Simulation summary

DFT-PBEsol gives MgAg2SiTe4 (space group Aem2, No. 39) a calculated band gap of 0.0 eV.
WC gives Cd3Be3SSe5 (space group P3m1) a calculated band gap of 0.9 eV.
DFT (r2SCAN) predicts that MgSnTa2O8 (space group Amm2, No. 38) (+1% (010) biaxial strain) has a calculated band gap of 2.7 eV.
mBJ predicts that CsAgF2 (space group R-3m) has a calculated band gap of 4.0 eV.
DFT-PBEsol predicts that VGeSi (space group I4mm, No. 107) (at the lattice parameters of WGeSi) has a calculated band gap of 0.0 eV.
DFT-PBE gives HfZrSi2 (space group P2_1/c, No. 14) ([001] axis strained uniaxially by +3%) a calculated band gap of 0.0 eV.
DFT-PBEsol gives BaSrTi2O6 (space group P4/mmm, No. 123) ([100] axis strained uniaxially by -2.4%) a calculated band gap of 1.7 eV. In experiments on Ba0.5Sr0.5TiO3 (alloy, Pm-3m), the optical gap is 3.05 eV (film, spin-coated at 5500 rpm on Si, annealed at 850 C, Tauc plot from reflectance).
rev-vdW-DF2 predicts that GeSi3C6 (space group R3m, No. 160) (at p = 0.5 GPa) has a calculated band gap of 0.0 eV.
DFT-PBEsol predicts that FeCo3Ni (space group Cm) (-0.75% biaxial strain in the (001) plane) has a calculated band gap of 0.0 eV.
GW (G₀W₀@PBEsol) gives wurtzite MgO (space group P6_3mc, No. 186) a calculated band gap of 5.7 eV. Experimentally, MgO (magnesia, Fm-3m) has a band gap of 7.8 eV.
hybrid DFT (HSE06) predicts that Ge15Si (space group P3m1) has a calculated band gap of 0.4 eV.
HSE06@PBE predicts that Sn3SiGe5C9 (space group P31m, No. 157) (+2% (0001) biaxial strain) has a calculated band gap of 2.1 eV.
PBE0@PBE gives fluorite-type MgF2 ([110] axis strained uniaxially by -1%) a calculated band gap of 9.2 eV. As measured, unstrained MgF2 (P42/mnm) has an optical gap of 11.8 eV (single crystal).
DFT-PBEsol gives Mg3ZnO4 (space group P4/mmm, No. 123) a calculated band gap of 2.6 eV.
DFT-PBE gives a 2D slab of SnGeSb4Te8 a calculated band gap of 0.5 eV.
PBE+D3(BJ) gives Mg2PI (space group R3m, No. 160) (at the lattice parameters of Mg2AsI) a calculated band gap of 1.1 eV.
DFT (LDA) predicts that SnSi7Ge8 (space group Cm, No. 8) (+2.4% (100) biaxial strain) (remark: doubtful: the gap is so narrow that the bands may be crossed or inverted) has a calculated band gap of 0.1 eV.
hybrid DFT (HSE06) predicts that a 2D slab of SnSe has a calculated band gap of 1.2 eV.
revPBE gives AuCl (space group Fm-3m) a calculated band gap of 0.0 eV.
HSEsol gives Ga4P2AsSb (space group Pm, No. 6) (at the lattice parameters of In4P2AsSb) (remark: doubtful: the step to a band edge, which was taken from another method's bands, may not hold here) a calculated band gap of 0.0 eV.
DFT (LDA) gives Ba2VSbO6 (space group P4/mmm, No. 123) a calculated band gap of 0.0 eV.
HSE06@PBE predicts that Rh2O3(II)-type Ga2O3 ((001) biaxial strain, ε∥ = +2.4%, ε⊥ = 0) has a calculated band gap of 3.5 eV. In experiments on unstrained Ga2O3 (C2/m), the band gap is 4.9 eV (bulk).
RPBE gives Na3PS2Se2 (space group Cc, No. 9) (ordered variant in P1) (remark: doubtful: the cells may differ in a second way, such as a distortion that only some of them made, so their differences needn't come from the stated change) a calculated band gap of 1.5 eV.
DFT-PBE predicts that GaAlN2 (space group P3m1) (-1% biaxial strain in the (0001) plane) has a calculated band gap of 2.6 eV.
BLYP predicts that m-ZrO2 (-1.5% (001) biaxial strain) has a calculated band gap of 3.8 eV. In the lab, unstrained ZrO2 (P21/c) shows a band gap of 5.5 eV.
HSE06@PBE gives HfZr3O8 (space group P-4m2, No. 115) ([001] axis strained uniaxially by -1.6%) a calculated band gap of 6.0 eV.
DFT-PBE predicts that Sn7C3Ge4 (space group R3m) has a calculated band gap of 0.0 eV.
GFN1-xTB (tight binding) gives GeSi7 (space group R3, No. 146) (-4.5% (0001) biaxial strain) a calculated band gap of 0.0 eV.
HSE06+D3(BJ) gives Sr2HfSnO6 (space group Fm-3m, No. 225) a calculated band gap of 5.8 eV.
DFT-PBEsol gives Cd3Hg3Zn2Se8 (space group Cmm2) (+2.4% biaxial strain in the (001) plane, other dimensions held) a calculated band gap of 0.0 eV.
DFT-PBEsol gives TaNbP2 (space group Pmm2, No. 25) ([100] axis strained uniaxially by +1%) a calculated band gap of 0.0 eV.
r2SCAN+D3(BJ)-ATM gives ZrTi2VSi4 (space group Pmmm, No. 47) (at p = 3 GPa) a calculated band gap of 0.0 eV.